Computed values

At the DFT-PBEsol level, YFe3GaBi [P-6m2] (+3% uniaxial strain along [1-100]) shows an electronic DOS in a window of about ±0.4 eV centered on the Fermi energy of 0.678 states/eV per atom, a maximum local spin moment of 2.129 μ_B, an energy relative to the unstrained structure of 6.259 meV/atom and an axial stress under uniaxial loading (tensile positive) of 3.792 GPa. According to DFT-r2SCAN, palladium iridium platinum germanide (Pd3IrPt2Ge3) [Pm] (-3% biaxial strain in the (010) plane) (remark: doubtful) has an energy relative to the unstrained structure of 19.83 meV/atom. At the DFT-PBE level, platinum phosphide (PtP2) [C2/c] shows a bulk modulus K of 130 GPa. At the PBE+U level, barium rhodium chromium oxide (Ba2RhCrO5) [Fmmm] shows a formation energy per atom of -2.17 eV/atom. At the r²SCAN+D3(BJ) level, Al3B5As8 [P3m1] shows an average volume per atom of 16.8 Å³/atom. According to DFT-PBE, ruthenium silicide (Ru2Si) [P6_3/mmc] (remark: doubtful: it includes the strain energy of another functional's geometry) has a formation energy per atom of -0.10 eV/atom. As measured, unstrained ZnGeN2 (Pna21) has a band gap of 3.4 eV (direct). According to DFT (LDA), ZnGeN2 [P3m1] (+2.4% uniaxial strain along [11-20]) (remark: doubtful: the gap is so narrow that the bands may be crossed or inverted) has a computed band gap of 0.05 eV. At the rev-vdW-DF2 level, barium zirconium titanium oxide (Ba2ZrTiO6) [Amm2] (+1.5% biaxial strain in the (001) plane) shows a hole eff. mass (directional harmonic avg.) of 1.278 mₑ. At the DFT-PBEsol level, vanadium tungsten oxide (VWO5) [I4mm] (on the lattice of SnWO5) shows a computed band gap of 0.00 eV. According to Stillinger-Weber (force field), Hg2SSe [P3m1] (-2.25% biaxial strain in the (0001) plane) (remark: without LO-TO splitting) has a highest optical phonon frequency at Γ of 345 cm^-1. At the DFT-r2SCAN level, beta-SiC (+2% uniaxial strain along [001]) shows a lowest optical-branch frequency at the BZ center (negative for an imaginary mode) of 787.0 cm^-1. At the MACE-MPA-0 (machine-learned potential) level, Li16Ta2P8O [R-3] shows a lowest optical-branch frequency at the BZ center (negative for an imaginary mode) of 72.46 cm^-1. At the PET-MAD-S 1.6 (machine-learned potential) level, rock-salt LaTe [Fm-3m] shows an elastic constant C11 of 142.1 GPa, an elastic constant C12 of 17.78 GPa and an elastic constant C44 of -0.48 GPa. According to DFT-HSE06, SiSn [P3m1] has a computed band gap of 1.00 eV. According to DFT-PBEsol, Al2PAs [R-3m] (remark: without LO-TO splitting) has a highest optical phonon frequency at Γ of 327 cm^-1. According to PW91, the Co-Ni-Al compound Co2Ni2Al3 [R-3m] (-1.2% biaxial strain in the (0001) plane) has a total magnetic moment per atom of 0.39 Bohr magnetons per atom. According to DFT (LDA), rutile (TiO2) (+2.25% biaxial strain in the (001) plane, other dimensions held) has an energy relative to the unstrained structure of 14.78 meV/atom and a ⟨σ∥⟩ (tension positive) of 10.20 GPa. At the rev-vdW-DF2 level, WMoSe3Te [P3m1] (-3% uniaxial strain along [1-100]) shows a ⟨ε⊥⟩ of 0.613 %. At the DFT-PBEsol level, zinc tin oxide (ZnSnO3) [C2/m] (-2% uniaxial strain along [010]) shows a maximum distance from O to its first-shell neighbors of 2.176 Å and a ⟨ε⊥⟩ of 0.650 %. At the DFT-PBE level, tungsten silicide (W2Si3) [Fmmm] shows an average volume per atom of 14.8 Å³/atom. At the DFT-PBE level, Ti2Mo2Co5Ni [P4/mmm] shows an electronic DOS in a window of about ±0.2 eV centered on the Fermi energy of 0.997 states/eV per atom, a DOS spin polarization near EF of 8.78 % and a maximum local spin moment of 1.345 μ_B. At the DFT-PBE level, InBNAs [P3m1] (remark: without LO-TO splitting) shows a highest optical phonon frequency at Γ of 887 cm^-1. At the PBE0@PBE level, magnesium zinc mercury telluride (MgZnHgTe3) [Imm2] (-1% biaxial strain in the (001) plane) shows a computed minimum direct energy gap of 2.133 eV. At the DFT-PBE level, cubic perovskite SnHfO3 (at 12 GPa) shows an average volume per atom of 13.5 Å³/atom. According to DFT-PBE, stishovite (SiO2) [P4_2/mnm] (+2.4% uniaxial strain along [110]) has an energy relative to the unstrained structure of 6.471 meV/atom and an axial stress under uniaxial loading (tensile positive) of 10.84 GPa. In experiments on GaAs (F-43m), the volume is 22.59 Å³/atom (diffraction). According to DFT-r2SCAN, wurtzite GaAs has an average volume per atom of 22.8 Å³/atom. At the DFT-r2SCAN level, GaBN2 [P3m1] shows a lowest optical-branch frequency at the BZ center (negative for an imaginary mode) of 270.4 cm^-1. According to r²SCAN+D3(BJ)-ATM, a free-standing 2D crystal of sodium niobium chloride (NaNbCl6) has a CBM depth below vacuum of 5.38 eV. At the GFN1-xTB (tight binding) level, Ga2AlAs3 [P3m1] (+1.6% biaxial strain in the (0001) plane) (remark: without LO-TO splitting) shows a highest optical phonon frequency at Γ of 323 cm^-1. According to DFT-r2SCAN, Al4GaP7N12 [P3m1] has an electronic DOS in a window of about ±0.4 eV centered on the Fermi energy of 0.151 states/eV per atom. According to DFT-PBEsol, platinum palladium nickel silicide (PtPd3Ni2Si3) [Amm2] (-2% uniaxial strain along [001]) has an average volume per atom of 12.9 Å³/atom. At the DFT (LDA) level, B3P2As [P3m1] shows an average volume per atom of 11.9 Å³/atom.